Calculated properties

crystal	symmetry	theory	volume [Å³ per atom]	experiment
zirconium tin carbide MAX phase	-	r2SCAN+D3	17.8	-
gallium chloride	C2/m	PBE0	36.5	volume = 29.31 Å³/atom (diffraction)
FeSi-type osmium monosilicide	P2₁3	MS2	13.3	volume = 13.22 Å³/atom (diffraction)
disodium trititanate	P2₁/m	vdW-DF3-opt2	12.1	volume = 12.16 Å³/atom (diffraction)
Li2O	Fm-3m	PBE	8.3	volume = 8.18 Å³/atom (diffraction)
Ruddlesden-Popper Zr₂Ba₃S₇	P4₂/mnm	PBEsol	26.0	volume = 26.32 Å³/atom (153 K, diffraction)
Na2ZnSn2S6	Fdd2	PBEsol	25.1	volume = 25.28 Å³/atom (293 K, diffraction)
spinel iron thiochromite	Fd3̄m	rev-vdW-DF2	16.9	volume = 17.83 Å³/atom (diffraction)
InTe	Fm-3m	vdW-DF2	35.6	volume = 29.22 Å³/atom (diffraction)
Ag₂Lu	I4/mmm	HSE06	20.6	-
PrScO3	Pnma	PBE	13.3	volume = 13.01 Å³/atom (298 K, diffraction)
eta-Ni₃Ti	-	r2SCAN-L	11.6	volume = 11.67 Å³/atom (diffraction)
cubic dimagnesium stannide	-	PBE+D3	25.2	volume = 25.73 Å³/atom (diffraction)
potassium enneahydridorhenate	P6̄2m	PBE+D3	11.6	volume = 12.23 Å³/atom (diffraction)
antifluorite sodium monosulfide	-	r2SCAN+D4	22.8	volume = 23.39 Å³/atom (diffraction)
B1 sodium hydride	-	r2SCAN	13.7	volume = 14.53 Å³/atom (diffraction)
CuDy₂BaO₅	Pnma	r2SCAN+rVV10	13.4	volume = 13.81 Å³/atom (diffraction)
InTiNi₂	Fm3̄m	r2SCAN	14.0	-
cubic trivanadium silicide	-	rVV10	13.1	volume = 13.15 Å³/atom (diffraction)
NbFeSb	F-43m	PBEsol, at 300 K with vibrations, on the crystal relaxed again in that	17.1	-
ZnTmCsTe₃	Cmcm	r2SCAN	36.2	volume = 34.86 Å³/atom (153 K, diffraction)
Fe₂LuO₄	R3̄m	r2SCAN	12.0	volume = 12.34 Å³/atom (diffraction)
Al₂SiO₆H₂	Pnma	LDA	7.9	-
AlB2-type niobium diboride	P6/mmm	MS2	9.2	-
rock-salt lanthanum monoantimonide	Fm3̄m	SCAN	35.0	volume = 34.17 Å³/atom (diffraction)
strontium monoaluminate	P2₁	HSE06+D3	13.3	volume = 13.71 Å³/atom (diffraction)
zinc-blende AlP	F-43m	vdW-DF2	21.6	-
zinc-blende GaAs	F-43m	r2SCAN, at 300 K with vibrations	22.9	volume = 22.59 Å³/atom (diffraction)
VAlTe₂O₈	P2₁/c	rVV10	13.2	volume = 13.05 Å³/atom (298 K, diffraction)
CsCl-type CoHf	-	LAK	16.8	volume = 15.84 Å³/atom (diffraction)
B11 AgZr	-	RPBE	20.9	volume = 19.85 Å³/atom (diffraction)
strontium bismuth niobium oxide	Cmc2₁	SCAN	13.7	volume = 13.53 Å³/atom (diffraction)